Calculated properties

1. MnIn2TiO6 in P-6m2: PET-OMat-S (machine-learned potential) (remark: without LO-TO splitting) top zone-centre optical mode 630 1/cm
2. tellurium diiodide (TeI2) in P42/mnm: LDA computed E_g 0.37 eV
3. PbSi2CGe2 in Imm2: MACE-MPA-0 (machine-learned potential) lowest optical phonon frequency at Γ (imaginary shown as negative) 49.63 1/cm
4. GeAl2HfO6 in P4/mmm: PBE Debye temperature from elastic constants 644.5 K
5. SnSi5C3Ge3 in Cm: PBEsol average volume per atom 15.8 Å^3/atom
6. NaCl-type copper(II) oxide, at 16 GPa: PBEsol average volume per atom 8.5 Å^3/atom; vs experiment: CuO (C2/c) at ambient pressure: volume 10.13 Å³/atom (diffraction)
7. RbKMg2F6 in P4/mmm, (001) biaxial strain, ε = -2.4%: PET-OMat-S (machine-learned potential) E(ε) − E(0) 6.851 meV atom⁻¹, average in-plane stress (tensile positive) -3.517 GPa
8. fcc elemental silver, [110] axis strained by +3.6%, remaining dimensions unchanged: EAM (force field) E(ε) − E(0) 9.747 meV atom⁻¹, σ_uniaxial (tensile > 0) 4.817 GPa
9. CdZn2S2Se in I-4m2: PBEsol (remark: doubtful) total (electronic + ionic) dielectric constant 9.9
10. SiGe in R3m, +1% biaxial strain in the (0001) plane, other dimensions held: Tersoff (force field) E(ε) − E(0) 2.838 meV atom⁻¹, average in-plane stress (tensile positive) 2.092 GPa
11. MgZnSSe in P3m1: PET-OMat-S (machine-learned potential) (remark: without LO-TO splitting) top zone-centre optical mode 333 1/cm
12. LiLaW2O8 in I-4: PBE (remark: doubtful: it includes the strain energy of another functional's geometry) enthalpy of formation -2.51 eV atom⁻¹
13. NbWS2Se2 in P-6m2: GFN1-xTB (tight binding) average volume per atom 17.4 Å^3/atom
14. GaAlAs2 in Cm, Cm order: PBE volumetric mass density 4.329 g/cm3, average nearest-neighbor distance 2.483 Å, lattice constant a 21.08 Å, unit-cell edge length b 4.061 Å, unit cell dimension c 7.028 Å, conventional-cell β 109.4 degrees
15. TaTiSi2 in Pmc21: PBE computed E_g 0.00 eV
16. Cs2TlAuBr6 in Fm-3m: PET-OMAD-S (machine-learned potential) average volume per atom 33.7 Å^3/atom
17. InAlS3 in P63/mmc: SevenNet-l3i5 (machine-learned potential) average volume per atom 21.2 Å^3/atom
18. MoSnTe4 in P2/m: rSCAN DOS within ~0.2 eV of E_F 0.597 states/eV per atom
19. GeSi3C3Sn in P3m1: PBEsol enthalpy of formation 0.31 eV atom⁻¹
20. CrTaO4 in Cmmm: PBEsol+U magnetization M 0.50 μ_B/atom
21. HfWN2 in P3m1: r2SCAN (remark: doubtful) enthalpy of formation -0.71 eV atom⁻¹
22. HfVO4 in Pc, +1% biaxial strain in the (001) plane: PBEsol longest V–X distance (X = first-shell neighbor) 2.259 Å, perpendicular strain ε_⊥ along the (001) normal -0.839 %
23. simple cubic bismuth: PBEsol average volume per atom 33.4 Å^3/atom; vs experiment: Bi (R-3m): volume 35.39 Å³/atom (diffraction)
24. dhcp palladium, P63/mmc symmetry prior to optimization: PBEsol average volume per atom 14.6 Å^3/atom; vs experiment: Pd (Fm-3m): volume 14.75 Å³/atom (diffraction)
25. AlCu in P-6m2, (0001) biaxial strain, ε = +2.4%: LDA DOS within ~0.2 eV of E_F 0.262 states/eV per atom, E(ε) − E(0) 8.861 meV atom⁻¹, average in-plane stress (tensile positive) 4.332 GPa
26. MnNF in Pmn21, +1% [001] uniaxial strain: PBEsol lattice constant a 2.852 Å, unit-cell edge length b 9.587 Å, unit cell dimension c 4.642 Å, volumetric mass density 4.602 g/cm3, average nearest-neighbor distance 1.844 Å, minimum first-shell distance around F 1.943 Å
27. In3Cu5O4 in C2/m: PBE+D4 average volume per atom 16.8 Å^3/atom
28. 1T-TiSe2 in P-3m1, +1.6% biaxial strain in the (0001) plane: PBEsol computed E_g 0.00 eV; vs experiment: unstrained TiSe2 (1T, normal state (1x1x1), P-3m1): band gap 0.07 eV (300 K, earlier equilibrium experiments)
29. Li2P3 in C2/m: PBE+D3(BJ) electron band mass 0.32 mₑ
30. Tm4MnS7 in Cm: PBE enthalpy of formation -2.08 eV atom⁻¹
31. Ba2HfSnSe6 in P-3m1: PBE (remark: doubtful: it includes the strain energy of another functional's geometry) enthalpy of formation -1.26 eV atom⁻¹
32. O3-NaScO2, (0001) biaxial strain, ε = +1.5%: PBE E(ε) − E(0) 4.813 meV atom⁻¹, average in-plane stress (tensile positive) 4.413 GPa